compound & space group & case & measured & functional & remark & result \\
\hline
Ca$_2$NiN$_2$ & #12 & [010] axis strained uniaxially by +0.5% & - & r²SCAN & - & unit-cell parameter a 10.69 Å; unit cell dimension b 4.940 Å; lattice constant c 6.777 Å; crystal density 3.678 g/cm³; mean nearest-neighbor separation 2.042 Å; min. Ni–1NN distance 1.819 Å \\
Sn$_3$Mg$_2$Se$_2$Te$_3$ & #71 & biaxial ε$_∥$ = -1.5%, (001) plane & - & HSE & - & unit-cell parameter a 4.147 Å; unit cell dimension b 6.101 Å; lattice constant c 21.59 Å; crystal density 5.749 g/cm³; mean nearest-neighbor separation 2.885 Å; min. Te–1NN distance 2.983 Å \\
KNi$_2$S$_2$ & #139 & - & a = 3.791, c = 12.829 Å (diffraction) & GGA-PBEsol & - & unit-cell parameter a 3.739 Å; lattice constant c 12.28 Å; crystal density 4.267 g/cm³; mean nearest-neighbor separation 2.427 Å \\
CH$_5$NO$_2$ & #7 & - & a = 3.775, b = 4.674, c = 9.095 Å (single crystal, 200 K, single-crystal X-ray diffraction, on the paper's own axes) & HSE06+D3 & doubtful: two programs disagree under rVV10 & unit-cell parameter a 3.733 Å \\
Pb4SnS3Se2 & I4/mmm & - & - & r²SCAN & - & unit-cell parameter a 4.269 Å; lattice constant c 30.14 Å; crystal density 7.267 g/cm³; mean nearest-neighbor separation 2.961 Å \\
Nb$_3$FeCu & #69 & - & - & r²SCAN & - & unit-cell parameter a 5.269 Å; unit cell dimension b 8.504 Å; lattice constant c 14.20 Å; crystal density 8.314 g/cm³; mean nearest-neighbor separation 2.455 Å; min. Nb–1NN distance 2.477 Å \\
Fe4Co2PdNi & P4mm & +2% uniaxial strain along [110] & - & GGA-PBEsol & - & unit-cell parameter a 2.701 Å; lattice constant c 12.71 Å; crystal density 9.069 g/cm³; mean nearest-neighbor separation 2.442 Å; min. Co–1NN distance 2.377 Å; maximum first-shell Co–neighbour separation r$_{max}$ 2.892 Å \\
Ge2Ga2S5 & P-3m1 & -2.4% biaxial strain in the (0001) plane & - & r2SCAN+rVV10 & - & unit-cell parameter a 3.543 Å; lattice constant c 15.28 Å; crystal density 4.449 g/cm³; mean nearest-neighbor separation 2.482 Å; min. S–1NN distance 2.335 Å; maximum first-shell S–neighbour separation r$_{max}$ 2.665 Å \\
Zr$_3$Pt$_2$Se$_{10}$ & #12 & - & - & r2SCAN+D3(BJ) & - & unit-cell parameter a 13.97 Å; unit cell dimension b 3.747 Å; lattice constant c 13.93 Å; crystal density 6.621 g/cm³; mean nearest-neighbor separation 2.596 Å; ∠(a, c) of the conventional cell 90.92 deg \\
ordered In$_{0.625}$Al$_{0.375}$P$_{0.5}$Sb$_{0.5}$ & #160 & - & - & r²SCAN & - & unit-cell parameter a 4.299 Å; lattice constant c 84.43 Å; crystal density 4.668 g/cm³; mean nearest-neighbor separation 2.559 Å; min. In–1NN distance 2.545 Å; maximum first-shell In–neighbour separation r$_{max}$ 2.833 Å \\
Ag$_3$AuS$_2$ & #155 & - & Ag3AuS2 (uytenbogaardtite, R-3c): density 8.3 g/cm³ & GGA-PBEsol & - & unit-cell parameter a 7.498 Å; lattice constant c 8.396 Å; crystal density 7.125 g/cm³; mean nearest-neighbor separation 2.331 Å \\
Fe$_2$CoNi$_2$Ir$_7$ & #35 & - & - & GGA-PBEsol & - & unit-cell parameter a 5.250 Å; unit cell dimension b 15.65 Å; lattice constant c 7.412 Å; crystal density 17.81 g/cm³; mean nearest-neighbor separation 2.550 Å \\
ZrSnPtSe$_6$ & #156 & - & - & HSE06+D3 & - & unit-cell parameter a 3.757 Å; lattice constant c 18.02 Å; crystal density 6.625 g/cm³; mean nearest-neighbor separation 2.624 Å; min. Se–1NN distance 2.508 Å; maximum first-shell Se–neighbour separation r$_{max}$ 2.685 Å \\
Nb4Ta3Mo2 & P-3m1 & at 8 GPa & - & r²SCAN & - & unit-cell parameter a 4.584 Å; lattice constant c 8.284 Å; crystal density 12.19 g/cm³; mean nearest-neighbor separation 2.737 Å; min. Nb–1NN distance 2.741 Å; maximum first-shell Nb–neighbour separation r$_{max}$ 2.822 Å \\
Cu$_2$CdSiS$_2$Se$_2$ & #5 & - & - & HSE & - & unit-cell parameter a 11.99 Å; unit cell dimension b 5.605 Å; lattice constant c 5.614 Å; crystal density 4.838 g/cm³; mean nearest-neighbor separation 2.277 Å; ∠(a, c) of the conventional cell 117.0 deg \\
Zr$_4$MoN$_4$ & #87 & biaxial ε$_∥$ = -1.5%, (001) plane & - & r²SCAN & - & unit-cell parameter a 6.965 Å; lattice constant c 4.616 Å; crystal density 7.665 g/cm³; mean nearest-neighbor separation 2.198 Å; min. Zr–1NN distance 2.197 Å; maximum first-shell Zr–neighbour separation r$_{max}$ 2.308 Å \\
ordered Sc$_{0.4}$In$_{0.4}$Ga$_{0.2}$N & #160 & P = 20 GPa & - & GGA-PBEsol & - & unit-cell parameter a 3.118 Å; lattice constant c 37.38 Å; crystal density 7.272 g/cm³; mean nearest-neighbor separation 2.169 Å \\
FePdPt$_2$Ni$_4$ & #115 & P = 6 GPa & - & GGA-PBEsol & - & unit-cell parameter a 3.622 Å; lattice constant c 14.66 Å; crystal density 13.60 g/cm³; mean nearest-neighbor separation 2.536 Å; min. Ni–1NN distance 2.513 Å; maximum first-shell Ni–neighbour separation r$_{max}$ 2.652 Å \\
half-Heusler NbIrGe & #216 & - & - & HSE & - & unit-cell parameter a 5.963 Å; crystal density 11.21 g/cm³; mean nearest-neighbor separation 2.582 Å \\
ordered Hf$_{0.5}$Ti$_{0.5}$Zr$_2$Ga$_2$ & #83 & - & - & r²SCAN & - & unit-cell parameter a 7.156 Å; crystal density 7.457 g/cm³; mean nearest-neighbor separation 2.679 Å \\
Li$_2$CdSiS$_2$Se$_2$ & #9 & biaxial ε$_∥$ = +0.75%, (001) plane & - & r²SCAN & - & unit-cell parameter a 11.32 Å; unit cell dimension b 7.997 Å; lattice constant c 7.903 Å; crystal density 3.494 g/cm³; mean nearest-neighbor separation 2.300 Å; min. Li–1NN distance 2.391 Å \\
Nb$_4$Mo$_8$IrRh$_3$ & #8 & biaxial ε$_∥$ = -1.5%, (001) plane & - & r²SCAN & - & unit-cell parameter a 9.902 Å; unit cell dimension b 9.871 Å; lattice constant c 7.061 Å; crystal density 10.97 g/cm³; mean nearest-neighbor separation 2.550 Å; min. Mo–1NN distance 2.458 Å \\
Sr$_3$TiFe$_2$O$_9$ & #123 & - & - & r²SCAN & - & unit-cell parameter a 3.865 Å; lattice constant c 11.58 Å; crystal density 5.436 g/cm³; mean nearest-neighbor separation 2.081 Å; min. Ti–1NN distance 1.933 Å; maximum first-shell Ti–neighbour separation r$_{max}$ 1.967 Å \\
C$_3$H$_6$N$_6$O$_5$ & #14 & - & a = 10.165, b = 7.812, c = 9.959 Å (173 K, X-ray diffraction, on the paper's own axes) & r2SCAN+D3(BJ) & - & unit-cell parameter a 10.03 Å; lattice constant c 9.977 Å; crystal density 1.812 g/cm³; mean nearest-neighbor separation 1.179 Å; ∠(a, c) of the conventional cell 103.4 deg; min. N–1NN distance 1.009 Å \\
HfGeSe & #129 & - & a = 3.69, c = 8.2 Å (diffraction), density 9.8 g/cm³ (tetragonal, X-ray density from lattice parameters) & r²SCAN & - & unit-cell parameter a 3.702 Å; lattice constant c 8.195 Å; crystal density 9.759 g/cm³; mean nearest-neighbor separation 2.734 Å \\
FePd$_4$Ni$_4$ & #139 & biaxial ε$_∥$ = +1.5%, (110) plane & - & r²SCAN & - & unit-cell parameter a 7.966 Å; lattice constant c 3.687 Å; crystal density 10.17 g/cm³; mean nearest-neighbor separation 2.556 Å; min. Ni–1NN distance 2.477 Å; maximum first-shell Ni–neighbour separation r$_{max}$ 2.744 Å \\
Hf$_4$NbMoN$_6$ & #38 & - & - & r²SCAN & - & unit-cell parameter a 5.506 Å; unit cell dimension b 9.209 Å; lattice constant c 5.294 Å; crystal density 12.21 g/cm³; mean nearest-neighbor separation 2.221 Å \\
MnO & #8 & P = 8 GPa & MnO (Fm-3m) at ambient pressure: density 5.37 g/cm³ (296 K) & r²SCAN & - & unit-cell parameter a 5.378 Å; unit cell dimension b 3.368 Å; lattice constant c 8.269 Å; crystal density 4.880 g/cm³; mean nearest-neighbor separation 1.988 Å; min. O–1NN distance 1.985 Å \\
SrB$_2$MnO$_6$ & #148 & magnetic configuration: parallel & - & GGA-PBEsol & - & unit-cell parameter a 4.791 Å; lattice constant c 16.25 Å; crystal density 4.011 g/cm³; mean nearest-neighbor separation 1.546 Å \\
Pb$_5$SnSe$_6$ & #164 & - & - & HSE & - & unit-cell parameter a 4.344 Å; lattice constant c 21.29 Å; crystal density 7.772 g/cm³; mean nearest-neighbor separation 3.066 Å; min. Sn–1NN distance 3.026 Å; maximum first-shell Sn–neighbour separation r$_{max}$ 3.026 Å \\
CoNiSi & #62 & P = 5 GPa & CoNiSi (Pnma): a = 4.964 Å (powder, Guinier X-ray diffraction, on the paper's own axes) & r²SCAN & - & unit-cell parameter a 4.880 Å; unit cell dimension b 3.633 Å; lattice constant c 6.946 Å; crystal density 7.859 g/cm³; mean nearest-neighbor separation 2.272 Å; min. Co–1NN distance 2.282 Å \\
Mg$_2$Sc$_2$Ti & #139 & - & - & r²SCAN & - & unit-cell parameter a 3.199 Å; lattice constant c 21.57 Å; crystal density 2.805 g/cm³; mean nearest-neighbor separation 3.056 Å \\